First-principles data

1. orthorhombic V₃Mn₄Al (Pmmm, #47): r²SCAN mean formation energy of a set of vacancies 2.13 eV
2. AlSiCN (Pmc21): HSE calculated minimum vertical gap between the valence and conduction bands 4.26 eV
3. cubic Ni₃CuN (Pm3̄m, #221), (100)-oriented surface: r²SCAN E_surf 1.7 J/m²
4. monoclinic MgSb₄Se₇ (C2/m, #12), V_Sb[0], Sb-rich conditions: r2SCAN+rVV10 E_form 1.4 eV
5. tetragonal BiAl₂S₄ (P4/nnc, #126): r²SCAN atomic volume 25 Å³ per atom
6. Mg36O (P3m1), no spin: r²SCAN ρ 1.80 g/cc, atomization energy per atom 1.86 eV/atom, DOS at E_F 0.32 per eV per atom
7. orthorhombic ordered Mg₀.₇₅Cd₀.₂₅O (Pmn2₁, #31): r²SCAN flatness of the equilibrium crystal habit 1.05, area-averaged γ of the equilibrium crystal shape (ECS) 1.47 J/m²
8. Rb3SbSe3 (P213), (100) surface: r2SCAN+rVV10 (remark: about 0.7 eV more on a face of like energy) depth of the conduction band minimum below the vacuum level in semilocal DFT 1.52 eV, semilocal ionization energy 4.16 eV
9. delafossite copper indium oxide (R3̄m, #166): HSE magnetic moment per atom 0.0 μB per atom
10. wurtzite aluminum nitride (P6₃mc, #186): r²SCAN ρ 3.28 g/cc, decomposition energy ΔE_d (compound minus competing phases) -1634 meV per atom, atomization energy per atom 5.83 eV/atom [experimental value: density 3.2 g/cm³ (wurtzite, technical-grade ceramic, approximate guide value), cohesive energy 1113 kJ/mol (heats of formation)]
11. zircon-type yttrium arsenate (I4₁/amd, #141): HSE (remark: without LO-TO splitting) highest-frequency Γ mode without LO–TO splitting 903 cm^-1 [experimental value: highest zone-centre phonon 888 cm⁻¹ (powder, Raman)]
12. CdZnTe2 (I-42d): G₀W₀@r2SCAN (with r2SCAN's spin-orbit coupling added) calculated G0W0+SOC direct band gap 1.79 eV, calculated ΔE_g (direct minus fundamental, SOC-corrected G0W0) 0.00 eV
13. rhombohedral V₄C₃H (R3̄m, #166): r²SCAN ρ 5.78 g/cc, decomposition energy ΔE_d (compound minus competing phases) 27 meV per atom, atomization energy per atom 6.05 eV/atom, DOS at E_F 0.33 per eV per atom
14. tetragonal CaNi₂Ge₂ (I4/mmm, #139): HSE calculated E_g 0.0 eV
15. Se2O5 (P21/c): HSE calculated minimum vertical gap between the valence and conduction bands 4.68 eV, calculated band-gap energy (incl. SOC) 4.67 eV
16. In2TiO5 (Pnma), Mn on In's site: the study of a defect (r2SCAN, against HSE06's band edges) defect formation energy E_f (E_F at midgap, most favorable chemical potentials) 0.04 eV